r2SCAN run on AlTiFe2 (110) surface (space group Fm-3m, No. 225) finished: WF = 4.49 eV
r2SCAN run on FeCo2B (space group Pnma), interstitial Cl (remark: with one B atom pushed out of its site, with the framework broken) finished: E_b of one added Cl atom = -4.91 eV
PBEsol ΔSCF, scaled to measurement run on pyrochlore Y2Hf2O7 (space group Fd-3m) finished: estimated lowest 4f→5d absorption energy of Ce³⁺ = 3.49 eV
r2SCAN run on BaRu2Sb2 (space group I4/mmm), neutral Ru vacancy, Ru-rich finished: formation enthalpy = 0.16 eV
HSE06 run on KNaGdNbO5 (space group P4/nmm) finished: computed min. direct gap = 4.73 eV
band alignment in G0W0 (on r2SCAN's bands) run on Cs2Zr(BO3)2 (space group R-3m), (11-20) surface finished: E_vac − E_VBM at the G0W0 level = 6.97 eV, electron affinity χ at the G_0W_0 level = 0.74 eV
r2SCAN+rVV10 run on BiGeTe3 (space group P-31m, No. 162), neutral tellurium vacancy (V_Te), Te-rich limit finished: formation enthalpy = 1.25 eV
HSE06+D3 run on SnHgCuAgTe4 (space group I-4, No. 82) finished: computed min. direct gap = 0.43 eV, computed band gap with SOC = 0.19 eV, theoretical density = 6.84 g/cm³, energy relative to competing phases = 25 meV/atom
PBEsol run on HfZr2N3 (space group P-3m1), dilute Mo solute finished: solution energy of Mo on the Hf site = 0.17 eV, enthalpy of solution of Mo substituting for Hf at the solubility limit = 0.48 eV, misfit volume of substitutional molybdenum on the hafnium sublattice = -3.0 Å3
r2SCAN run on Mg2Zr5O12 (space group P-1), neutral O vacancy finished: vacancy-induced Δμ_tot = 0.00 μB
the study of doping limits (r2SCAN, against HSE06's band edges) run on LiGeTaO5 (space group C2/c) finished: n-type doping limit below the CBM = 1.57 eV
r2SCAN+rVV10 run on Al4Sr (space group I4/mmm, No. 139) finished: theoretical density = 2.94 g/cm³, cohesive energy = 3.65 eV/atom, N(E_F) = 0.249 per eV per atom [observed: density = 2.948 g/cm³ (X-ray density)]
LDA run on Ga3AlN4 (space group Pm) finished: B_0 = 205 GPa
r2SCAN run on CaSrP2 (11-21) surface (space group P-62m, No. 189) (remark: may be polar) finished: specific surface energy = 0.90 J/m²
HSE06 run on Zn2HgMgSe4 (space group I-4, No. 82) finished: computed min. direct gap = 1.92 eV
r2SCAN+rVV10, against HSE06's band edges run on CdMg4Te5 (space group P3m1, No. 156), sodium-for-cadmium substitution (Na_Cd) finished: acceptor level above the VBM = 0.54 eV, deepest defect level measured from the nearest band edge = 0.54 eV
r2SCAN run on Al4InAgSe8 (311) surface (space group F-43m, No. 216) finished: specific surface energy = 0.41 J/m²
r2SCAN+rVV10 run on CdAl4P4Se (space group Cm) finished: theoretical density = 3.25 g/cm³, energy relative to competing phases = 25 meV/atom, cohesive energy = 4.03 eV/atom
r2SCAN run on TaPt (space group P4/mmm), (211) surface finished: WF = 4.43 eV
HSE06, as a correction to r2SCAN run on SnHfO4 (100) surface (space group Cmmm, No. 65) finished: HSE06 electron affinity = 4.54 eV, ionisation potential at the HSE06 level = 8.66 eV
r2SCAN run on CoScGe (space group Pnma, No. 62) finished: equilibrium crystal shape (ECS) elongation = 1.18, Wulff shape flatness = 1.07, fractional area of the dominant set of symmetry-equivalent faces on the Wulff polyhedron = 36 %, area-averaged γ of the equilibrium crystal shape (ECS) = 1.627 J/m², ΔE_f (5 nm particle) = -0.484 eV/atom, sphericity of the Wulff shape = 0.93
r2SCAN run on InPdTh (space group P-62m, No. 189) finished: theoretical density = 10.76 g/cm³, energy relative to competing phases = -53 meV/atom, cohesive energy = 4.96 eV/atom, N(E_F) = 0.48 per eV per atom
the study of doping limits (r2SCAN+rVV10, against HSE06's band edges) run on PdSeO3 (space group P21/m) finished: n-type doping limit below the CBM = 0.49 eV, p-type Fermi-level pinning energy above the valence-band maximum = -0.29 eV, doping limit (lesser of n-type and p-type) = -0.29 eV
r2SCAN, with faces that a learned potential relaxed and DFT didn't run on C4H4N8 (space group P21/c, No. 14) finished: E_f (5 nm NP, from slabs relaxed by MLIP, not DFT) = 0.174 eV/atom
the study of a defect (r2SCAN, against HSE06's band edges) run on Al2Mo3O12 (space group Pbcn), Ti on Al's site finished: ΔH_f of the defect at E_F = E_VBM + E_g/2 in its most favorable growth limit = 0.18 eV
r2SCAN run on TbSeO3F (010) surface (space group P21/m, No. 11) (remark: perhaps lowered by a distortion) finished: specific surface energy = 0.49 J/m²
PBEsol run on WB4 (space group P63/mmc, No. 194) finished: shear elastic modulus = 224 GPa, Young's modulus E = 540 GPa
r2SCAN+rVV10 run on Al2Y4N (space group I4/mmm, No. 139) finished: B_0 = 71 GPa
r2SCAN run on Mn3Cu3Ga2 (space group R3m) finished: formation energy per atom = -0.13 eV/atom
r2SCAN run on AlCuTm (space group P-62m, No. 189) finished: average volume per atom = 18.2 Å3/atom
r2SCAN run on Al3FeMn2 (103) surface (space group P4/mmm, No. 123) finished: adsorption energy of the undissociated N2 molecule with the r²SCAN meta-GGA = -0.24 eV
r2SCAN run on Fe13Ge2 (space group P-1) finished: average volume per atom = 11.9 Å3/atom